First-principles data

Ca2PF in Pmmn (+1% biaxial strain in the (001) plane) was studied in HSE06, where its lattice parameter a equals 3.927 Å, its b-axis lattice constant equals 4.321 Å, its c-axis lattice parameter equals 10.19 Å, its density equals 2.500 g/cm^3, its mean nearest-neighbour distance equals 2.618 Å and its minimum distance from F to its nearest neighbors equals 2.325 Å.
Within PBEsol, K2Ti2F4BrCl3 in I4mm is found to have a bulk modulus B_0 of 50 GPa.
Ca2AlTaO6 (calcium aluminum tantalum oxide) in Fm-3m was studied in GAM, where its C44 equals 105.5 GPa, its polycrystalline Poisson's ratio ν (Hill average) equals 0.264, its polycrystalline longitudinal sound velocity equals 7.429 km s⁻¹, its transverse sound velocity v_t of the polycrystalline aggregate equals 4.208 km s⁻¹ and its elastic Debye temperature θ_D equals 615.1 K.
Measurements on RhGa (Pm-3m) find a formation enthalpy of -0.7587 eV/atom (powder, high-temperature direct synthesis calorimetry). B2 RhGa was studied in HSE06, where its formation enthalpy equals -0.93 eV atom⁻¹.
Ti6Al2C (titanium aluminum carbide) in P4/mmm was studied in HSE06, where its minimum optical phonon frequency ω_min at the Γ point (imaginary modes negative) equals 153.5 cm-1.
In the lab, SrTiO3 (Pm-3m) shows a volume of 11.85 Å³/atom (diffraction). SrTiO3 in R-3c was studied in PBEsol, where its cell volume per atom equals 11.8 Å³ per atom.
Within r²SCAN+SOC, LaCuGe (lanthanum copper germanide) in P-6m2 is found to have a formation enthalpy of -0.72 eV atom⁻¹.
Within BEEF-vdW, B4P3Sb in P3m1 is found to have a cell volume per atom of 13.3 Å³ per atom.
LISe (LiInSe2) in R-3m was studied in PBEsol+D3, where its formation enthalpy equals -0.92 eV atom⁻¹.
ordered Cs0.5Li0.5I in Immm was studied in PBEsol, where its calculated band gap equals 3.71 eV.
Ca3Pd2 intermetallic in Immm was studied in PBEsol, where its average DOS within approximately ±0.2 eV of the Fermi level equals 0.459 states/eV per atom, its polycrystalline shear modulus in the Voigt-Reuss-Hill approximation equals 16.40 GPa, its E_VRH equals 43.95 GPa, its isotropically averaged Drude plasma energy equals 4.028 eV, its ⟨ρλ⟩ (orientational average) equals 17.61 10⁻¹⁶ Ω m² and its polycrystalline Poisson's ratio ν (Hill average) equals 0.340.
Cs2KInBr4 (cesium potassium indium bromide) in P2/m (at 1.5 GPa) was studied in r2SCAN, where its maximum distance from Br to its first-shell neighbors equals 3.534 Å and its dilatation ΔV/V equals -8.031 %.
Hf2TaCu intermetallic in P4/mmm was studied in r2SCAN (remark: without LO-TO splitting), where its highest optical phonon frequency at Γ equals 177 cm-1.
NbV2In3 intermetallic in C2/m was studied in HSE06, where its formation enthalpy equals 0.09 eV atom⁻¹.
Within r²SCAN+SOC, In2PtAg in P4/mmm is found to have a cell volume per atom of 18.9 Å³ per atom.
Within PBEsol, Al3As2Sb in I-4m2 (+2.25% biaxial strain in the (110) plane, other dimensions held) is found to have a strain-induced change in total energy of 10.82 meV per atom and an average in-plane stress (tensile positive) of 2.981 GPa.